* antifluorite Be2C: r²SCAN computed minimum direct energy gap 4.648 eV
* InI [Cmcm]: r²SCAN computed minimum direct energy gap 1.616 eV
* TiSnS4 [I-4m2, #119], at 1.5 GPa: HSE computed minimum direct energy gap 1.317 eV
* HgGeSe2 [Pmn2_1, #31], under biaxial strain of -1.2% in the (001) plane: PW91 computed minimum direct energy gap 0.524 eV
* Zn2Ta2O7 [Fd-3m, #227]: HSE06@PBE computed minimum direct energy gap 3.468 eV
* CdSeO3 [Pnma, #62], strained +3.38% in shear between [010] and [100]: GGA-PBE computed minimum direct energy gap 3.116 eV
* ZrGeO4 [P-4m2, #115]: WC computed minimum direct energy gap 0.823 eV
* ZnCo2Se4 [Fd-3m, #227], with the lattice vectors of ZnMn2Se4: GGA-PBE (remark: doubtful: the gap is so narrow that the bands may be crossed or inverted) computed minimum direct energy gap 0.188 eV
* Ge3Si11 [Imm2]: r²SCAN computed minimum direct energy gap 0.673 eV
* wurtzite InN [P63mc], +3% biaxial strain in the (0001) plane: PBE0 (remark: doubtful: the step to a band edge, which was taken from another method's bands, may not hold here) computed minimum direct energy gap 1.189 eV; vs observed: unstrained InN (P63mc): band gap 0.7 eV (approximate)
* GaAl2P3 [Cc], +1.2% biaxial strain in the (010) plane: HSE06@PBE computed minimum direct energy gap 2.726 eV
* Pb2ZrTiO6 [Imm2, #44], strained +2.25% in shear between [001] and [010]: HSE03 computed minimum direct energy gap 3.977 eV
* 27R-SiC [R3m, #160], +0.75% [1-100] uniaxial strain: GFN1-xTB (tight binding) computed minimum direct energy gap 3.098 eV; vs observed: unstrained SiC (3C, F-43m): smallest direct gap 6.0 eV (298 K)
* GaS, nanosheet, uniaxial strain εyy = +3%, y in-plane and ⊥ shortest lattice vector: LDA (VWN) computed minimum direct energy gap 1.978 eV
* W3O5S4 [Amm2, #38]: GGA-PBE (remark: doubtful: the gap is so narrow that the bands may be crossed or inverted) computed minimum direct energy gap 0.141 eV
* InTe [P63/mmc], -3.6% biaxial strain in the (0001) plane: PBE+D3 computed minimum direct energy gap 0.878 eV; vs observed: InTe (P63/mmc): band gap 2.1 eV (film, 1 layer, scanning tunnelling spectroscopy)
* ordered Sn0.5Si0.5O2 [Pc, #7], under biaxial strain of +1.5% in the (001) plane: HSE06@PBE computed minimum direct energy gap 5.183 eV
* GeSi2N4 [Pm, #6], +2.4% biaxial strain parallel to (100), zero out-of-plane strain: PBE0@PBE computed minimum direct energy gap 5.392 eV
* HgZnS2 [P3m1]: GGA-PBE (remark: doubtful: the gap is so narrow that the bands may be crossed or inverted) computed minimum direct energy gap 0.121 eV
* SiO2 [Fd-3m], +3.6% uniaxial strain along [001]: HSE06@PBE computed minimum direct energy gap 7.135 eV; vs observed: unstrained SiO2 (P42/mnm): optical gap 8.75 eV (single crystal, 290 K, optical absorption threshold)
* Nb2O5 [Cmmm, #65]: HSE03 computed minimum direct energy gap 3.327 eV; vs observed: Nb2O5 (orthorhombic, Pbam): band gap 3.5 eV
* AgAl5S8 [F-43m], at 3 GPa: mBJ computed minimum direct energy gap 2.041 eV
* HfS2, nanosheet, uniaxial strain εyy = +1.5%, y in-plane and ⊥ shortest lattice vector: GGA-PBE computed minimum direct energy gap 2.060 eV
* pre-perovskite PbTiO3 [I4/m]: PBE0 computed minimum direct energy gap 4.091 eV
* SrCaZr2O6 [P4/mmm, #123]: GGA-PBEsol computed minimum direct energy gap 3.357 eV
* Sc3AlO6 [R3, #146], with the lattice vectors of Ga3AlO6: GW (G₀W₀@PBE) computed minimum direct energy gap 7.195 eV
* GaAs: HSE06@PBE computed minimum direct energy gap 1.249 eV; vs observed: band gap 1.43 eV (zincblende)
* Cd3Zn2S4Se [R3m, #160]: revPBE+D3(BJ) computed minimum direct energy gap 0.718 eV
* chalcopyrite ZnGeAs2 [I-42d, #122]: r2SCAN+D3(BJ) computed minimum direct energy gap 0.330 eV; vs observed: band gap 1.15 eV (chalcopyrite, at Γ)
* ordered MoS1.5Se0.5, nanosheet, biaxial strain ε∥ = -2.4%: HSE06@PBE computed minimum direct energy gap 2.223 eV
* InGaAl2O6 [R3], +1.6% uniaxial strain along [0001], other dimensions held: WC computed minimum direct energy gap 2.828 eV
* 3R-WS2 [R3m, #160], +1.6% [11-20] uniaxial strain: optB88-vdW computed minimum direct energy gap 1.839 eV; vs observed: unstrained WS2 (3R, R3m): smallest direct gap 2.06 eV (77 K, A exciton transition energy, exciton binding not added)